Calculated properties

Task: estimate the r²SCAN result for Sc2O2S (P-3m1).
Answer: volume per atom 13.6 Å3/atom
As measured, Sc2O2S (P63/mmc) has a volume of 13.43 Å³/atom (diffraction).

Task: estimate the r²SCAN result for Ti6Ru6AsP5 (P-62m).
Answer: volume per atom 13.9 Å3/atom

Q: What does r²SCAN give for Gd₂Ba₆Te₃O₁₈ (I4/mmm)?
A: The volume per atom is 15.6 Å3/atom.

Task: estimate the r²SCAN result for zirconium nitride (P6₃/mmc).
Answer: volume per atom 12.1 Å3/atom
Experiment gives ZrN (Fm-3m) a volume of 11.99 Å³/atom (diffraction).

Q: What does r²SCAN give for Ca2SnGeO6 (R3)?
A: The volume per atom is 12.4 Å3/atom.

Q: What does r²SCAN give for CoCdTb₁₁Ge₈Si₃O₄₀F₂ (P3̄m1)?
A: The volume per atom is 10.9 Å3/atom.

Q: What does HSE06 give for Ir₂SrBa₂O₉ (Cm)?
A: The volume per atom is 14.7 Å3/atom.

Task: estimate the r²SCAN result for ruthenium tetraphosphide (P2₁/c).
Answer: volume per atom 15.7 Å3/atom
Experimentally, RuP4 (P-1) has a volume of 15.44 Å³/atom (diffraction).

Task: estimate the HSE06+D3 result for bismuth telluride (R3̄m).
Answer: volume per atom 32.4 Å3/atom
When it is measured, the volume is 33.87 Å³/atom (diffraction).

Task: estimate the r²SCAN result for TaTi₇ (P6̄m2).
Answer: volume per atom 17.4 Å3/atom

Q: What does PBEsol give for Ta₂SrNaO₆ (R3̄)?
A: The volume per atom is 12.5 Å3/atom.

Task: estimate the r²SCAN result for Al₃SrTlO₆ (P4̄3m).
Answer: volume per atom 19.2 Å3/atom

Q: What does r2SCAN+U give for NaMnF3 (Pnma)?
A: The volume per atom is 12.6 Å3/atom.
Measurements on it find a volume of 12.76 Å³/atom (diffraction).

Task: estimate the HSE06 result for PdSe₅ (R3̄).
Answer: volume per atom 34.8 Å3/atom

Q: What does r²SCAN give for magnesium silicon nitride (P4̄m2)?
A: The volume per atom is 10.5 Å3/atom.

Q: What does r²SCAN give for Al₄IrCaAs₂ (R3̄m)?
A: The volume per atom is 20.1 Å3/atom.

Q: What does r²SCAN give for Fe₃Ge (Pm3̄m)?
A: The volume per atom is 12.3 Å3/atom.
In experiments on Fe3Ge (P63/mmc), the volume is 12.21 Å³/atom (diffraction).

Task: estimate the r2SCAN+rVV10 result for Mg3Se4 (P21212).
Answer: volume per atom 24.3 Å3/atom

Task: estimate the r²SCAN result for Zn₂MgAs₂ (Ibca).
Answer: volume per atom 21.2 Å3/atom

Task: estimate the r²SCAN result for Bi₂CaSr₆F₁₀ (I4/mmm).
Answer: volume per atom 19.7 Å3/atom

Task: estimate the r2SCAN+rVV10 result for Hf₈Ga₆ZnN₈S₂Br₄ (P3̄).
Answer: volume per atom 17.4 Å3/atom

Q: What does HSE06 give for HfGa₂ZnN₄ (I4̄2m)?
A: The volume per atom is 12.4 Å3/atom.

Task: estimate the r²SCAN result for copper aluminum disulfide (Pna2₁).
Answer: volume per atom 18.4 Å3/atom
Measurements on CuAlS2 (I-42d) find a volume of 18.57 Å³/atom (diffraction).

Task: estimate the r2SCAN+rVV10 result for MoTe₃O₉ (P2₁).
Answer: volume per atom 14.4 Å3/atom

Q: What does r2SCAN+rVV10 give for CsRb2InAs2 (Ibam)?
A: The volume per atom is 37.8 Å3/atom.

Q: What does r²SCAN give for HfB₂O₅ (P3₁)?
A: The volume per atom is 8.4 Å3/atom.

Task: estimate the r²SCAN result for In₉Cu₂N₈ (I4̄m2).
Answer: volume per atom 15.8 Å3/atom

Task: estimate the r2SCAN+rVV10 result for HgZn2SbI3 (Pmm2).
Answer: volume per atom 35.4 Å3/atom

Task: estimate the r²SCAN result for Zn₂OSe (I4̄2d).
Answer: volume per atom 16.4 Å3/atom

Q: What does r²SCAN give for dzharkenite (iron diselenide)?
A: The volume per atom is 16.0 Å3/atom.
When FeSe2 (Pnnm) is measured, the volume is 16.51 Å³/atom (148 K, diffraction).

Q: What does r2SCAN+rVV10 give for GaIr₂Ge (Pmn2₁)?
A: The volume per atom is 15.5 Å3/atom.

Task: estimate the r²SCAN result for AlReSi (Fdd2).
Answer: volume per atom 13.4 Å3/atom